- C10H10O4S2 in P-1: r²SCAN+D3(BJ) volume per atom 10 A^3/atom; vs experiment: volume = 10.29 Å³/atom (296 K, diffraction)
- Au2NiSn in P4/nmm: PET-OMat-S (machine-learned potential) volume per atom 17 A^3/atom
- Ru2LaSiP in I4mm, no. 107: DFT (r2SCAN) volume per atom 17 A^3/atom
- Mg5Ti2 in R-3m, no. 166: DFT (PBEsol) volume per atom 20 A^3/atom
- LiZrRhGe in F-43m: vdW-DF-C09 volume per atom 15 A^3/atom
- V2Ca3O8 in C2/m, no. 12: PET-OMat-S (machine-learned potential) volume per atom 14 A^3/atom
- Pd4Au4Ge in I4/mmm, no. 139: HSE12s volume per atom 16 A^3/atom
- fcc Pd, -0.75% biaxial strain in the (111) plane: LAK volume per atom 16 A^3/atom; vs experiment: unstrained Pd (Fm-3m): volume = 14.71 Å³/atom (diffraction)
- K2NaFeBr6 in Fm-3m: DFT (PBEsol) (remark: not the ground state) volume per atom 30 A^3/atom
- AgCN in R3m, no. 160, +0.5% biaxial strain in the (11-20) plane: r²SCAN+D3(BJ) (remark: doubtful: it relaxed to a cell whose proportions differ from the given one's by over 8%) volume per atom 17 A^3/atom
- CuAgNiSn2 in P3m1: DFT (r2SCAN) volume per atom 18 A^3/atom
- V2ScO6 in C2/m, no. 12: DFT (r2SCAN) volume per atom 13 A^3/atom
- CaMoS4 in I41/a: hybrid DFT (HSE06) volume per atom 24 A^3/atom
- Al3Ru2Nb in P4/mmm, no. 123: WC volume per atom 14 A^3/atom
- Ga2NbV2 in P4/mbm, no. 127, -1.6% uniaxial strain along [110]: hybrid DFT (HSE06) volume per atom 15 A^3/atom
- CTe2 in Cmce, at 1.5 GPa: vdW-DF-C09 volume per atom 27 A^3/atom